First-principles data

SevenNet-l3i5 (machine-learned potential) run on monoclinic TiHf2NbO8 in Cm, -1.2% uniaxial deformation along [001] finished: volume = 13.4 Å³/atom
PET-OMat-S (machine-learned potential) run on SrTiV2O8 in P-3m1, +1.2% biaxial strain in the (11-20) plane finished: elastic strain energy = 1.480 meV per atom, average in-plane stress (tensile positive) = 1.308 GPa
HSE06 hybrid DFT run on MnCrP2 in P63/mmc (remark: doubtful) finished: volume = 16.0 Å³/atom
r2SCAN meta-GGA run on tetragonal SrAg4 in I4/mmm, (100) in-plane biaxial strain of -0.8% finished: electronic density of states near the Fermi level (within about 0.2 eV) = 0.339 states/eV per atom, elastic strain energy = 0.266 meV per atom, average in-plane stress (tensile positive) = -0.267 GPa
r2SCAN+rVV10 run on monoclinic HgCN2 in P2_1/c finished: volume = 15.1 Å³/atom [measured: volume 15.25 Å³/atom (diffraction)]
GGA-PBEsol run on Pt5Ni4Co in P4/mmm, +3.6% shear strain between [110] and [001] finished: magnetic moment = 0.59 μB per atom
PET-OMat-S (machine-learned potential) run on orthorhombic NiSiP2 in Ima2 finished: Hill-averaged shear modulus G_H = 27.15 GPa, isotropic Young's modulus in the Voigt–Reuss–Hill (VRH) scheme = 75.00 GPa, frequency of the highest optical mode at Γ in the computed cell = 489.1 cm-1, relative energy E_rel (reference: P-4m2 ordering) = 16.97 meV per atom, polycrystalline Poisson's ratio ν (Hill average) = 0.381, isotropic aggregate V_P = 6.253 km s⁻¹
DFT-LDA run on tetragonal Co2NiAl5 in I4mm, -1.2% uniaxial deformation along [100] finished: electronic density of states near the Fermi level (within about 0.2 eV) = 0.534 states/eV per atom
HSE06 hybrid DFT run on monoclinic Rh2Pt2Cu3 in C2/m finished: volume = 13.5 Å³/atom
GGA-PBEsol run on orthorhombic TaRuP in Pnma finished: calculated energy gap = 0.00 eV
HSE06 hybrid DFT run on orthorhombic CaGa2Se2Te2 in Cccm, (001) in-plane biaxial strain of +2.4% finished: longest Se bond length in the first coordination shell = 2.459 Å, strain perpendicular to the (001) plane = -1.227 %
r2SCAN meta-GGA run on orthorhombic ordered Ta0.5Nb0.5RuCu2 in Pmm2 finished: electronic density of states near the Fermi level (within about 0.2 eV) = 0.646 states/eV per atom
TM run on orthorhombic Sr4Ag3Sn in Pmm2, (001) in-plane biaxial strain of +1% finished: electronic density of states near the Fermi level (within about 0.2 eV) = 0.723 states/eV per atom
AM05 run on trigonal V2C in P-3m1, in the unit cell of Ta2C finished: electronic density of states near the Fermi level (within about 0.2 eV) = 1.089 states/eV per atom, ⟨v_F⟩ = 1.494 10⁵ m/s
r2SCAN meta-GGA run on tetragonal FeRuCu2O8 in I-4 finished: magnetic moment = 0.10 μB per atom
BEEF-vdW run on orthorhombic LaInHgTe3 in Cmcm finished: calculated energy gap = 1.03 eV
BEEF-vdW run on hexagonal Mg3Y3Au2Cu in P-62m, (11-20) in-plane biaxial strain of -2.4% finished: electronic density of states near the Fermi level (within about 0.2 eV) = 0.757 states/eV per atom
N12 run on rhombohedral Sb4Te3 in R-3m, -3% uniaxial deformation along [11-20] finished: volume = 31.5 Å³/atom
GGA-PBEsol run on MgV3N in Pm-3m finished: electronic density of states near the Fermi level (within about 0.2 eV) = 1.451 states/eV per atom, spin polarization ratio near the Fermi energy = -0.76 %, Hill-averaged shear modulus G_H = 48.53 GPa, isotropic Young's modulus in the Voigt–Reuss–Hill (VRH) scheme = 134.2 GPa, elastic stiffness c11 = 250.5 GPa, elastic stiffness c12 = 161.3 GPa
r2SCAN+rVV10 run on monoclinic MoSe2 in C2/m, pressurized to 2 GPa finished: volume = 20.0 Å³/atom
r2SCAN meta-GGA run on monoclinic AgBi2S3F in P2_1/m finished: calculated energy gap = 0.98 eV
GGA-PBEsol run on tetragonal W4Ni in I4/m finished: mass per unit volume = 17.77 g/cc, average nearest-neighbor distance = 2.658 Å, unit-cell parameter a = 6.803 Å, cell length c = 3.206 Å, ⟨d_NN⟩ (W site, 8-fold coordination) = 2.686 Å
GFN1-xTB (tight binding) run on orthorhombic CoNiSi2 in Pmc2_1, (001) in-plane biaxial strain of -1% finished: volume = 12.8 Å³/atom
GGA-PBEsol run on monoclinic CaCoF5 in C2/m finished: largest atomic spin magnetic moment = 3.039 μB